Simulation summary

orthorhombic ordered PbS<sub>0.75</sub>Se<sub>0.25</sub> in Cmmm / rVV10 / theoretical largest eigenvalue gap in the neighborhood of the Fermi level 0.269 eV / theoretical energy gap between occupied and unoccupied states 0.269 eV
CdZnTe2 in P1 / HSE06 hybrid DFT / theoretical largest eigenvalue gap in the neighborhood of the Fermi level 1.776 eV / theoretical energy gap between occupied and unoccupied states 1.776 eV
tetragonal CdMg<sub>2</sub>Te<sub>5</sub>Zn<sub>2</sub> in I-4m2, Cu<sub>Mg</sub>, 1 in 10 / HSE06 hybrid DFT / theoretical largest eigenvalue gap in the neighborhood of the Fermi level 2.093 eV / theoretical energy gap between occupied and unoccupied states 0.000 eV
tetragonal BCuS<sub>2</sub> in I-42d / optB88-vdW / theoretical largest eigenvalue gap in the neighborhood of the Fermi level 1.874 eV / theoretical energy gap between occupied and unoccupied states 1.874 eV [measured: optical gap 3.61 eV (at an unstated temperature, by diffuse reflectance, on a powder)]
cubic F<sub>6</sub>Hg<sub>2</sub>OZn<sub>2</sub> in Fd-3m, Hg<sub>Zn</sub><sup>0</sup>, 44-atom cell / HSE06 hybrid DFT / theoretical largest eigenvalue gap in the neighborhood of the Fermi level 2.405 eV / theoretical energy gap between occupied and unoccupied states 2.405 eV
trigonal Hf<sub>3</sub>S<sub>5</sub>Te in P31m, Te<sub>S</sub><sup>0</sup> (site 1 of 2), 27-atom cell / DD-RSH-CAM / theoretical largest eigenvalue gap in the neighborhood of the Fermi level 1.163 eV / theoretical energy gap between occupied and unoccupied states 1.163 eV
monoclinic GaIn<sub>7</sub>Se<sub>4</sub>Te<sub>4</sub> in Pm, S<sub>Te</sub> (site 1 of 4), 1 in 8 / r²SCAN+D3(BJ) / theoretical largest eigenvalue gap in the neighborhood of the Fermi level 0.607 eV / theoretical energy gap between occupied and unoccupied states 0.607 eV
monoclinic Al<sub>3</sub>Ga<sub>2</sub>In<sub>2</sub>N<sub>7</sub> in Cm, B<sub>Al</sub> (site 3 of 3), 1 in 6 / DD-r²SCANH / theoretical largest eigenvalue gap in the neighborhood of the Fermi level 3.119 eV / theoretical energy gap between occupied and unoccupied states 3.119 eV